{"formula": "Ge1 O6 Si2", "sg": "C2", "case": "+0.8% uniaxial strain along [001]", "xc": "MACE-MPA-0 (machine-learned potential)", "volume [Å³ per atom]": 14}
{"formula": "magnesium chromate (MgCrO4)", "sg": "Cmcm", "case": "+1% uniaxial strain along [001]", "observed": "MgCrO4 (Cmcm): a = 5.497, b = 8.368, c = 6.147 Å (diffraction, on the paper's own axes)", "xc": "DFT (PBEsol)", "lattice constant a [Å]": 5.462, "lattice constant b [Å]": 8.320, "lattice constant c [Å]": 6.425, "density [g/cm³]": 3.192, "mean distance to the nearest neighbour [Å]": 1.712, "shortest distance from Mg to its first shell of neighbours [Å]": 2.064}
{"formula": "SnCdO2", "sg": "Cm", "case": "on the lattice of SnGeO2", "xc": "DFT (r2SCAN)", "hole mass (harmonic mean over directions) [m_e]": 0.869}
{"formula": "K3Br2I", "sg": "P-6m2", "xc": "SevenNet-0 (machine-learned potential)", "shear modulus (Hill average) [GPa]": 5.10, "Young's modulus (Hill average) [GPa]": 12.77, "elastic constant C11 [GPa]": 13.97, "elastic constant C12 [GPa]": 4.96, "elastic constant C13 [GPa]": 4.66, "elastic constant C33 [GPa]": 22.22}
{"formula": "Li1 Sb1 Te2", "sg": "R-3m", "case": "-2% biaxial strain in the (0001) plane", "xc": "PET-OMAD-S (machine-learned potential)", "volume [Å³ per atom]": 27}
{"formula": "Al1 Co1 F7 Tl2", "sg": "Imma", "xc": "PBE+U", "energy of formation [eV per atom]": -2.8}
{"formula": "Cd1 Mg1 O6 Sn2", "sg": "R3", "case": "+1.5% uniaxial strain along [0001]", "xc": "HSE06@PBE", "computed smallest direct gap [eV]": 3.446}
{"formula": "C1 N2 Nb2 Ta1", "sg": "C2/m", "xc": "DFT (PBEsol)", "density of states within about 0.4 eV of the Fermi level [states/eV per atom]": 0.428}
{"formula": "Ba1 Hg1", "sg": "Pm-3m", "xc": "optB86b-vdW", "volume [Å³ per atom]": 35}
{"formula": "Bi1 S4 Sb1", "sg": "P-6m2", "xc": "DFT (PBEsol)", "remark": "doubtful: it includes the strain energy of another functional's geometry", "energy of formation [eV per atom]": 0.0}
{"formula": "O4 Si1 Sn1", "sg": "P321", "xc": "MACE-MPA-0 (machine-learned potential)", "remark": "without LO-TO splitting", "top optical phonon [cm⁻¹]": 1126}
{"formula": "Si1 Sn7", "sg": "P3m1", "case": "+1.5% biaxial strain in the (0001) plane", "xc": "DFT (r2SCAN)", "lattice constant a [Å]": 4.609, "lattice constant c [Å]": 14.81, "density [g/cm³]": 5.236, "mean distance to the nearest neighbour [Å]": 2.774, "shortest distance from Si to its first shell of neighbours [Å]": 2.639, "longest distance from Si to its first shell of neighbours [Å]": 2.760}
{"formula": "As3 Ga1 In3 Sb1", "sg": "Pmm2", "xc": "DFT (r2SCAN)", "density [g/cm³]": 5.514, "mean distance to the nearest neighbour [Å]": 2.618, "lattice constant a [Å]": 4.310, "lattice constant b [Å]": 4.335, "lattice constant c [Å]": 12.26, "mean distance from the Sb site to its 4 nearest neighbours [Å]": 2.718}
{"formula": "B2 Hf1 Ti1", "sg": "P21/m", "case": "+1% biaxial strain in the (001) plane", "xc": "PET-OMat-S (machine-learned potential)", "energy relative to the unstrained cell [meV/atom]": 3.075, "mean in-plane stress, positive in tension [GPa]": 4.071}
{"formula": "Ag1 Al1 O6 Ti2", "sg": "P4/mmm", "xc": "DFT (PBE)", "volume [Å³ per atom]": 11}
{"formula": "HfZrS2Se2", "sg": "P1", "case": "P1 order with 67% unlike pairs", "xc": "PET-OMAD-S+D3(BJ) (machine-learned potential)", "remark": "doubtful: it relaxed to a cell whose proportions differ from the given one's by over 8%", "volume [Å³ per atom]": 26}
{"formula": "Cr3Si-type Mo3Pt", "xc": "DFT (PBE)", "density of states within about 0.2 eV of the Fermi level [states/eV per atom]": 1.008}
{"formula": "O6 Pb1 Sn1 Sr2", "sg": "C2/m", "case": "+4.5% biaxial strain in the (001) plane, other dimensions held", "xc": "HSE06@PBE", "computed smallest direct gap [eV]": 1.414}
{"formula": "Ba10N5ClBr4", "sg": "R-3m", "xc": "RPBE", "remark": "doubtful: it includes the strain energy of another functional's geometry", "energy of formation [eV per atom]": -1.1}
{"formula": "Li2 O3 Sb2 Te3", "sg": "R3", "case": "-3% uniaxial strain along [0001]", "xc": "PET-OMat-S (machine-learned potential)", "volume [Å³ per atom]": 21}
{"formula": "α-cobalt", "sg": "P63/mmc", "observed": "volume 11.08 Å³/atom (diffraction)", "xc": "SevenNet-0 (machine-learned potential)", "volume [Å³ per atom]": 11}
{"formula": "Au1 Li2 P1", "sg": "P63/mmc", "case": "+2.4% biaxial strain in the (0001) plane", "xc": "MACE-MPA-0 (machine-learned potential)", "remark": "without LO-TO splitting", "top optical phonon [cm⁻¹]": 395}
{"formula": "GaInO3", "sg": "R3c", "xc": "DFT (PBE)", "hole mass (harmonic mean over directions) [m_e]": 1.570}
{"formula": "Nb1 O8 Ti3", "sg": "P2/m", "case": "+1% biaxial strain in the (010) plane", "xc": "vdW-DF-cx", "computed band gap [eV]": 0.0}